- WMoO6 [P21/m], +1% (001) biaxial strain: rVV10 volume 13 Å³/atom
- AlRuO3 [Pm-3m]: HSE06 (remark: not the ground state; doubtful) magnetic moment 1.0 μB/atom
- CdZnSSe [Pmc21], +2.4% uniaxial strain along [010]: RPBE theoretical smallest direct gap 1.148 eV [measured: Cd0.5Zn0.5S0.5Se0.5 (wurtzite, P63mc): band gap 2.45 eV (film, 300 K, optical transmission)]
- TaRuRhAl [P4mm]: PET-OMat-S (machine-learned potential) formation energy -0.7 eV/atom
- GaAl2BN4 [Amm2]: MACE-MPA-0+D3(BJ) (machine-learned potential) volume 13 Å³/atom
- GaB2N3 [Imm2], +0.8% (001) biaxial strain: PBEsol energy relative to the unstrained cell 1.582 meV/atom, mean in-plane stress, positive in tension 4.510 GPa
- InGaP2 [P3m1], P3m1-ordered, unlike-pair fraction 38%: LDA energy relative to the P3m1 order with 25% unlike pairs -0.106 meV/atom
- Cu2NiO3 [P42/mmc], +1.2% uniaxial strain along [110]: MS2 density of states within about 0.4 eV of the Fermi level 0.618 states/eV per atom